First-principles data

According to r2SCAN+rVV10, 1T-silicon ditelluride (biaxial ε_∥ = +2.4%, (0001) plane) (remark: without LO-TO splitting) has a highest optical phonon frequency at Γ of 332 1/cm. At the SevenNet-0 (machine-learned potential) level, InAu2ZnAl in P3m1 (remark: without LO-TO splitting) shows a highest optical phonon frequency at Γ of 243 1/cm. According to GGA-PBEsol, SrLaPd2 in P4/mmm (remark: without LO-TO splitting) has a highest optical phonon frequency at Γ of 150 1/cm. At the GGA-PBEsol level, ZrNi2Si2 in I4/mmm (+2.4% biaxial strain in the (001) plane, other dimensions held) (remark: without LO-TO splitting) shows a highest optical phonon frequency at Γ of 462 1/cm. In experiments on unstrained CdO (rocksalt, Fm-3m), the highest zone-centre phonon is 262 cm⁻¹ (infrared measurements). At the BLYP level, cadmium oxide (CdO) in Fm-3m, No. 225 (biaxial ε_∥ = -1.2%, (001) plane) (remark: without LO-TO splitting) shows a highest optical phonon frequency at Γ of 257 1/cm. According to GGA-PBEsol, CuInC4N4 in P-43m, No. 215 (remark: doubtful: two programs disagree under PBEsol; without LO-TO splitting) has a highest optical phonon frequency at Γ of 2223 1/cm. At the GGA-PBEsol level, BiInS2 in R3m, No. 160 (remark: without LO-TO splitting) shows a highest optical phonon frequency at Γ of 228 1/cm. According to r²SCAN, Sc3As2Se in Immm (remark: without LO-TO splitting) has a highest optical phonon frequency at Γ of 254 1/cm. At the SevenNet-l3i5 (machine-learned potential) level, Ta2WIr in Fm-3m (remark: without LO-TO splitting) shows a highest optical phonon frequency at Γ of 103 1/cm. At the r²SCAN level, yttrium(III) telluride (Y2Te3) in Fddd, No. 70 (remark: without LO-TO splitting) shows a highest optical phonon frequency at Γ of 188 1/cm. According to GGA-PBEsol, Ca2SnGeP4 in I-4, No. 82 (remark: without LO-TO splitting) has a highest optical phonon frequency at Γ of 379 1/cm. According to r²SCAN, FeN4 in P-1 (remark: without LO-TO splitting) has a highest optical phonon frequency at Γ of 1201 1/cm. At the r²SCAN level, stannite copper zinc germanium selenide (biaxial ε_∥ = +2%, (001) plane) (remark: without LO-TO splitting) shows a highest optical phonon frequency at Γ of 257 1/cm. At the GGA-PBEsol level, FeZn2 in Cmcm (remark: without LO-TO splitting) shows a highest optical phonon frequency at Γ of 273 1/cm. According to GGA-PBEsol, Ti2WSi6 in C222, No. 21 (remark: without LO-TO splitting) has a highest optical phonon frequency at Γ of 420 1/cm. At the GFN1-xTB (tight binding) level, rocksalt titanium carbide (uniaxially strained by +1.5% along [110]) (remark: without LO-TO splitting) shows a highest optical phonon frequency at Γ of 391 1/cm. At the MACE-MPA-0+D3(BJ) (machine-learned potential) level, SrMg2TeO6 in R-3 (remark: without LO-TO splitting) shows a highest optical phonon frequency at Γ of 720 1/cm. According to SOGGA, Ga3AlSb4 in Amm2, No. 38 (remark: without LO-TO splitting) has a highest optical phonon frequency at Γ of 325 1/cm. According to PET-MAD-S 1.6 (machine-learned potential), CdHg3S4 in P-43m, No. 215 (remark: without LO-TO splitting) has a highest optical phonon frequency at Γ of 270 1/cm. At the GGA-PBEsol level, Pd4ZnGaP in P4/mmm, No. 123 (remark: without LO-TO splitting) shows a highest optical phonon frequency at Γ of 308 1/cm. At the r²SCAN level, Ti2CSi MAX phase (biaxial ε_∥ = +1.5%, (0001) plane) (remark: without LO-TO splitting) shows a highest optical phonon frequency at Γ of 611 1/cm. According to SevenNet-0 (machine-learned potential), LuTaAs2 in P63/mmc, No. 194 (remark: without LO-TO splitting) has a highest optical phonon frequency at Γ of 228 1/cm. According to PET-OMat-S (machine-learned potential), LaScNi4In2 in P-6m2, No. 187 (remark: without LO-TO splitting) has a highest optical phonon frequency at Γ of 237 1/cm. At the HSE level, AlB2-type yttrium disilicide (uniaxially strained by +1.6% along [0001]) (remark: doubtful: differences from other cells or methods may come from unequal k-meshes, smearings or other settings; without LO-TO splitting) shows a highest optical phonon frequency at Γ of 429 1/cm.